We ran GFN1-xTB (tight binding) on fluorite-type CoSi2 (space group Fm-3m) and found that its atomic volume is 13.7 Å^3/atom. In the lab, it shows a volume of 12.87 Å³/atom (diffraction).